Compound, Symmetry, Case, Method, Remark, Result, observed
ordered Ba₀.₅Ca₀.₅ZnGa, No. 164, -, DFT-LDA, -, DOS within ~0.2 eV of E_F 0.468 states/eV per atom, -
NaLi₂Se₃S₆, No. 44, -, MS1, doubtful: it includes the strain energy of another functional's geometry, heat of formation -0.41 eV atom⁻¹, -
ordered Hg₀.₅Zn₀.₅Se, No. 186, -, PET-OMAD-S (machine-learned potential), -, K_0 55 GPa, -
Ta2AlC MAX phase, P63/mmc, -, r2SCAN+SOC, -, mean atomic volume 14.2 A^3/atom, -
BaScZn₄, No. 47, -, DFT (PBEsol), -, D_calc 5.950 g/cm³; mean NN distance 2.681 Å; lattice parameter a 3.293 Å; lattice constant b 4.447 Å; lattice parameter c 8.459 Å; mean bond length between the Ba site and its 14 nearest neighbours 3.351 Å, -
Ti6W3NiPd2, Immm, -, r2SCAN+rVV10, -, DOS within ~0.4 eV of E_F 0.551 states/eV per atom; ΔE_mix vs. Fm3̄m Ti₂WNi and Fm3̄m Ti₂WPd 1.486 meV/atom, -
AgCu2Sn2, P-6m2, -, DFT (PBEsol), -, heat of formation 0.20 eV atom⁻¹, -
RhCu₂Al, No. 123, -, MACE-MPA-0 (machine-learned potential), -, heat of formation -0.45 eV atom⁻¹, -
Sn₆CSi₃, No. 160, -, r2SCAN meta-GGA, doubtful: this method may have relaxed the cell to another structure than the given one, mean atomic volume 26.7 A^3/atom, -
Pb2CdSn3Se6, C2/m, -, DFT (PBEsol), -, heat of formation -0.47 eV atom⁻¹, -
BaPbBO₃Br, No. 143, (0001) in-plane biaxial strain of -1.2%, r2SCAN meta-GGA, -, "lowest optical-branch frequency at the BZ center (negative for an imaginary mode) 43.97 cm⁻¹; relative permittivity ε_r (electronic contribution, averaged over directions) 3.147; long-wavelength index of refraction (isotropic average) 1.774; double refraction (n_e − n_o) -0.015", -
NaAlH₄, No. 63, -, optB88-vdW, -, mean atomic volume 13.0 A^3/atom, NaAlH4 (I41/a): volume 11.92 Å³/atom (diffraction)
β-RbSiH₃, -, -, r2SCAN meta-GGA, -, directionally averaged hole effective mass (harmonic mean) 1.074 m_e, -
CuGaAl, No. 129, -, r2SCAN meta-GGA, -, DOS within ~0.2 eV of E_F 0.266 states/eV per atom; intraband plasma frequency ω_p (isotropic average) 8.011 eV; Drude ħω_p (ab-plane component) 8.147 eV; intraband plasma energy for polarisation parallel to the c axis 7.730 eV; (ρλ)_avg over directions 9.371 10⁻¹⁶ Ω m²; product of resistivity and electron mean free path in the ab plane 9.072 10⁻¹⁶ Ω m², -
RbAgS, No. 194, -, DFT (PBEsol), -, G_Hill 20.28 GPa; polycrystalline Young's modulus (Hill) 51.46 GPa; elastic constant C11 90.11 GPa; elastic constant C12 41.97 GPa; elastic constant C13 15.34 GPa, -
Mo, -, -, PET-OMAD-S (machine-learned potential), -, mean atomic volume 15.3 A^3/atom, volume 15.58 Å³/atom (diffraction)
Ni₄AuAl₃, No. 123, -, HSE06 hybrid DFT, -, calculated electronic band gap 0.00 eV, -
ordered NaGaS₁.₅Se₀.₅, No. 5, -, HSE06 hybrid DFT, -, mean bond length between the Na site and its 4 nearest neighbours 2.810 Å, -
Sb₂SeSTe, No. 9, -, DFT-LDA, doubtful: it relaxed to a cell whose proportions differ from the given one's by over 8%; without LO-TO splitting, highest optical phonon frequency at Γ 290 cm⁻¹, -
Hf₃Sn, No. 194, -, vdW-DF3-opt1, -, DOS within ~0.2 eV of E_F 0.751 states/eV per atom, -
ordered CdBeS₀.₅Se₁.₅, No. 156, -, r2SCAN meta-GGA, -, lowest optical-branch frequency at the BZ center (negative for an imaginary mode) 26.72 cm⁻¹, -
HgPb3S4, P-43m, -, DFT (PBEsol), -, heat of formation -0.24 eV atom⁻¹, -
Ni2AgCuIn2, P3m1, -1% biaxial strain in the (11-20) plane, DFT-LDA, -, DOS within ~0.2 eV of E_F 0.453 states/eV per atom; strain energy E_s 1.702 meV/atom; direction-averaged in-plane stress σ_ip (positive for tension) -2.079 GPa, -
CsLi₂SbBr₆, No. 148, -, PET-MAD-S 1.6 (machine-learned potential), -, heat of formation -1.51 eV atom⁻¹, -
ordered AlP₀.₅Sb₀.₅, No. 26, uniaxial [001] strain of +1.2%, DFT-LDA, -, strain energy E_s 1.358 meV/atom; uniaxial stress (tension positive) 1.520 GPa, -
Mg₂CoZnCu₂, No. 12, -, HSE06 hybrid DFT, -, DOS within ~0.4 eV of E_F 0.316 states/eV per atom; G_Hill 41.55 GPa; polycrystalline Young's modulus (Hill) 109.0 GPa; highest phonon frequency at q = 0 for the cell used in the calculation 308.3 cm⁻¹; ΔE_mix vs. R3̄m Mg₂CoZn₃ and R3̄m Mg₂CoCu₃ -39.40 meV/atom; Poisson's ratio (Voigt–Reuss–Hill average) 0.312, -
YAgS2, C2, -, DFT (PBEsol), without LO-TO splitting, highest optical phonon frequency at Γ 287 cm⁻¹, -
AuRhF₄, No. 65, -, rVV10, -, lowest optical-branch frequency at the BZ center (negative for an imaginary mode) -75.27 cm⁻¹, -
ScAlRh₂, No. 225, using the ScZrRh₂ cell parameters, HSE06 hybrid DFT, -, lowest optical-branch frequency at the BZ center (negative for an imaginary mode) 138.8 cm⁻¹, -
PbCdSTe, No. 156, -, vdW-DF3-opt2, -, calculated electronic band gap 0.64 eV, -
Sc2CS, R3m, +2% biaxial strain in the (0001) plane, SevenNet-0 (machine-learned potential), -, strain energy E_s 8.912 meV/atom; direction-averaged in-plane stress σ_ip (positive for tension) 4.541 GPa, -
Ca₂AuGa₃, No. 8, -, r2SCAN meta-GGA, -, D_calc 6.373 g/cm³; mean NN distance 2.769 Å; lattice parameter a 10.60 Å; lattice constant b 4.444 Å; lattice parameter c 7.261 Å; cell angle beta (conventional cell) 132.2 °, -